DFT results

FeGaIn in Pmmm, in the unit cell of FeGaAl | DFT (PBEsol) | average nearest-neighbor distance ⟨d_NN⟩ 2.424 Å | avg. NN distance at the In site (10 neighbors) 2.655 Å
GdCoPbSi2 in C2 | HISS | density of states N(E) averaged over approximately E_F ± 0.4 eV 0.264 states/eV per atom | degree of spin polarisation around E_F 0.99 % | maximum local spin moment 7.115 μB
NbIr in P2/m | DFT (PBEsol) | density of states N(E) averaged over approximately E_F ± 0.2 eV 0.991 states/eV per atom
C4H4N8O2 in P2_1/c, under 1.5 GPa pressure | rVV10 | lowest zone-center optical phonon frequency (negative if imaginary) 59.18 1/cm
Na3InCl6 in R-3 | TASK (remark: doubtful) | harmonic average of the effective mass of holes over crystal directions 6.478 m_e
NiAgCu5 in R3m, +2% biaxial strain in the (0001) plane, other dimensions held | r2SCAN meta-GGA | density of states N(E) averaged over approximately E_F ± 0.2 eV 0.436 states/eV per atom | mean in-plane stress (negative in compression) 6.494 GPa
LuBiAl2O6 in P4/mmm | HSE06+BSE | refractive index n at 589 nm with electron-hole interaction 2.514
Fe3Co4Pd in Pm, (001)-plane biaxial strain: +1.5% | r2SCAN meta-GGA | density of states N(E) averaged over approximately E_F ± 0.2 eV 0.734 states/eV per atom | degree of spin polarisation around E_F -64.64 % | maximum local spin moment 2.920 μB
LaCrCl2F4 in I4/mmm, alternating spin-up and spin-down (110) planes | r2SCAN+rVV10 | volume 23 Å3/atom
ordered AlP0.5Sb0.5 in I-42d, ε_[100] = -1.6%, uniaxial | MS1 | harmonic average of the effective mass of holes over crystal directions 0.475 m_e
YCo in Cmcm | r2SCAN meta-GGA | volume 20 Å3/atom
Ni3In4Sn in P4mm | rSCAN (remark: doubtful: it includes the strain energy of another functional's geometry) | enthalpy of formation -0.1 eV per atom
LaY3Hf4O14 in R-3m | TPSSh | calculated minimum direct energy gap 4.630 eV
IrAgCu2 in P2/m | DFT-LDA | enthalpy of formation 0.3 eV per atom
V4MoIr5 in P4/mmm | r2SCAN meta-GGA | enthalpy of formation -0.5 eV per atom
RbMnSe2 in I-4m2 | PBEsol+DMFT | max. long-lived d moment (PM state) 3.745 μB | max. instantaneous d moment 3.918 μB
Cs2KInCl4 in Cm | SevenNet-0 (machine-learned potential) | G_VRH 3.62 GPa | Hill Young's modulus E_H 9.48 GPa | ν (Hill average) 0.310 | polycrystalline longitudinal sound velocity 2.102 km s⁻¹ | transverse wave speed c_T in a polycrystalline solid 1.103 km s⁻¹ | Θ_D (elastic) 108.1 K
Cs2CuIrCl6 in Fm-3m | AM05 (remark: doubtful: it includes the strain energy of another functional's geometry) | enthalpy of formation -1.0 eV per atom
Li2Ta2SeTe3 in P3m1, under 4 GPa pressure | CHGNet 0.3.0 (machine-learned potential) | volume 20 Å3/atom
PtNb2S6 in C2/m, at 3 GPa | r2SCAN+D3(BJ) | density of states N(E) averaged over approximately E_F ± 0.2 eV 0.138 states/eV per atom
BaSnO3 in P2_1/m | HSE06 hybrid DFT | calculated electronic band gap 4.2 eV [experiment: BaSnO3 (perovskite, Pm-3m): band gap 3.1 eV]
AgIn4I5 in R-3m | PBEsol0 | compression modulus 21 GPa
In3CdBi in P2_1/m | SevenNet-l3i5 (machine-learned potential) (remark: doubtful: it relaxed to a cell whose proportions differ from the given one's by over 8%) | enthalpy of formation 0.0 eV per atom
Rb2RuI6 in Fm-3m | SCAN+rVV10 (remark: doubtful: it includes the strain energy of another functional's geometry) | enthalpy of formation -1.0 eV per atom
ZnP2 in Pna21, at 5 GPa | M05-2X | calculated electronic band gap 4.1 eV [experiment: ZnP2 (P41212) at ambient pressure: band gap 2.18 eV (single crystal, 293 K)]
C7H5P in Pc, under 1.5 GPa pressure | HISS | calculated minimum direct energy gap 4.095 eV
NaLi2LaBi2 in P-3m1 | r2SCAN meta-GGA (remark: without LO-TO splitting) | highest Γ-point phonon frequency 328 1/cm
La2Cu2AlInGa4 in Pmm2 | HSE06 hybrid DFT | calculated electronic band gap 0.0 eV
ZnSnBi2 in Fm-3m | HLE17 | density of states N(E) averaged over approximately E_F ± 0.2 eV 0.607 states/eV per atom | mean Fermi speed 8.241 10⁵ m/s
Sn2HfF8 in C2/m, -0.75% biaxial strain in the (001) plane | GW (G0W0@HSE06) | calculated minimum direct energy gap 6.933 eV
AlGa3Ge4O14 in P1 | r2SCAN meta-GGA (remark: doubtful: it includes the strain energy of another functional's geometry) | enthalpy of formation -2.1 eV per atom
TiCoPtAl in Pmma | SevenNet-0 (machine-learned potential) | compression modulus 170 GPa